First-principles data

| Compound | Symmetry | Case | Method | Remark | Cell volume per atom [Å³/atom] | measured |
|---|---|---|---|---|---|---|
| Ti₂Co₃Si | P6₃/mmc, #194 | - | r²SCAN | - | 12.1 | - |
| KB₂SbO₆ | R3̄, #148 | - | GGA-PBEsol | - | 12.6 | KB2SbO6 (Cc): volume 12.15 Å³/atom (293 K, diffraction) |
| Sn₃Pb₃S₂Te₄ | Pm, #6 | - | PET-OMat-S (machine-learned potential) | - | 31.9 | - |
| C₁₂H₁₂N₂Te₂ | P1̄, #2 | 2 GPa | r2SCAN+D3(BJ) | doubtful: the cell isn't fully relaxed | 10.0 | C12H12N2Te2 (P-1) at ambient pressure: volume 11.63 Å³/atom (93 K, diffraction) |